DFT results

| Crystal | Space group | Case | Theory | Remark | Result | experiment |
|---|---|---|---|---|---|---|
| arsenopyrite-type RhP2 | P21/c | - | r2SCAN+rVV10 | - | net spin moment 0.00 μB/atom | - |
| tetragonal AgNbSiS₄ | P4₁22 | - | r2SCAN+rVV10 | - | mass per unit volume 4.47 g/cc; energy above the convex hull of competing phases 259 meV per atom; cohesive energy 4.47 eV per atom; Fermi-level density of states 0.09 per eV per atom | - |
| monoclinic DyZr₃N₂ | P2/m | - | r2SCAN | 4f moments left out | net spin moment 0.00 μB/atom | - |
| triclinic ScAlZrSe₅ | P1̄ | - | r2SCAN+rVV10 | - | V/N 25.5 Å^3/atom | - |
| AgRuTaO5 | Pc | - | r2SCAN | - | V/N 11.8 Å^3/atom | - |
| triclinic KCu₂Cl₄F | P1̄ | - | r2SCAN | - | mass per unit volume 3.16 g/cc; energy above the convex hull of competing phases 28 meV per atom; cohesive energy 3.16 eV per atom | - |
| orthorhombic BiCrO₃ | Pnma | - | r2SCAN+U | - | bulk elastic modulus 191 GPa | - |
| Ti2V2C7S8 | P3 | - | r2SCAN | - | mass per unit volume 2.97 g/cc; energy above the convex hull of competing phases 26 meV per atom; cohesive energy 5.81 eV per atom; Fermi-level density of states 0.08 per eV per atom | - |
| ZnGeO2 | Pna21 | - | r2SCAN | - | mass per unit volume 4.59 g/cc; energy above the convex hull of competing phases 57 meV per atom; cohesive energy 4.24 eV per atom | - |
| tetragonal YC | I4/mmm | - | r2SCAN+rVV10 | - | V/N 17.6 Å^3/atom | - |
| triclinic CuFeO(OH)₂F | P1̄ | - | r2SCAN+U+rVV10 | - | bulk elastic modulus 104 GPa | - |
| NiZrSe5 | C2/m | - | r2SCAN+rVV10 | the magnetic order is undecided | maximum local moment m_max 0.21 μ_B; saturation magnetisation μ_0M_s 0.01 T; magnitude of the spin polarisation of the Fermi-level density of states 35 %; energy of the lowest non-ferromagnetic order relative to the ferromagnetic state 0.0 meV per magnetic atom | - |
| trigonal ScIn₃Se₆ | P3̄1m | - | r2SCAN+rVV10 | - | V/N 28.1 Å^3/atom | - |
| orthorhombic PbMg₂O₄ | Imma | - | r2SCAN | - | bulk elastic modulus 131 GPa | - |
| monoclinic Ag₃Ga₂P₃ | C2/m | - | r2SCAN+rVV10 | - | net spin moment 0.00 μB/atom | - |
| MoAl4C3 | P3m1 | - | r2SCAN | - | formation enthalpy -0.15 eV per atom | - |
| cubic Zr₃FeCo₈Al₄ | Pm3̄m | (100) surface | r2SCAN | - | surface formation energy 2.40 J m-2 | - |
| monoclinic Tl₂Hg₃Te₄ | C2/c | - | PBEsol | - | calculated minimum direct band gap 0.41 eV | optical gap 0.9 eV (at an unstated temperature) |
| monoclinic Nb₂Co₃As₆ | C2/m | - | r2SCAN+rVV10 | - | V/N 15.4 Å^3/atom | - |
| triclinic Sr₃NiZn₂Sb₄ | P1̄ | - | r2SCAN | - | energy above the convex hull of competing phases 53 meV per atom; cohesive energy 3.09 eV per atom; Fermi-level density of states 0.18 per eV per atom | - |
| Fe2SiO4(PO4) | Pmma | - | r2SCAN+U | - | V/N 10.7 Å^3/atom | - |
| Mg2Ti | P-3m1 | - | optB86b-vdW | - | mass per unit volume 2.69 g/cc; energy above the convex hull of competing phases 165 meV per atom; Fermi-level density of states 0.78 per eV per atom | - |
| tetragonal ThMn₂GaSi | I4mm | - | r2SCAN | - | bulk elastic modulus 98 GPa | - |
| tetragonal MoRh₂Cu | I4/mmm | - | r2SCAN | - | net spin moment 0.00 μB/atom | - |
| FePtBe2 | I4/mmm | - | r2SCAN | - | net spin moment 0.00 μB/atom | - |
| RuIr2O7 | P42/mmc | - | r2SCAN+rVV10 | the magnetic order is undecided | maximum local moment m_max 0.35 μ_B; saturation magnetisation μ_0M_s 0.14 T; magnitude of the spin polarisation of the Fermi-level density of states 28 % | - |
| triclinic HfC₂O₅ | P1̄ | - | r2SCAN+rVV10 | - | net spin moment 0.00 μB/atom | - |
| Sr-åkermanite (Sr2MgSi2O7) | P-421m | - | HSE06 | - | calculated minimum direct band gap 6.62 eV | - |
| BaNb2Co2As4 | P-3m1 | - | r2SCAN | - | mass per unit volume 6.77 g/cc; energy above the convex hull of competing phases 103 meV per atom; cohesive energy 4.58 eV per atom; Fermi-level density of states 0.11 per eV per atom | - |
| SnGe3O8 | Immm | - | r2SCAN | - | net spin moment 0.00 μB/atom | - |
| triclinic Na₆Mn₃Si₂O₁₀ | P1 | - | r2SCAN+U | - | formation enthalpy -2.25 eV per atom | - |
| monoclinic Ca₄TiAs₄ | C2/c | - | r2SCAN | - | mass per unit volume 4.07 g/cc; cohesive energy 4.00 eV per atom | - |